First-principles data

Q: What does HSE06+D3 give for orthorhombic perovskite samarium scandium oxide (remark: 4f levels left out)?
A: The calculated electronic band gap is 6.31 eV.
In experiments on SmScO3 (Pnma), the optical gap is 5.55 eV (from extrapolating the direct absorption edge, at an unstated temperature, by spectroscopic ellipsometry, on a film).

Q: What does OFR2 give for NaSb [P21/c]?
A: The calculated electronic band gap is 0.58 eV.
Experimentally, it has a band gap of 0.82 eV.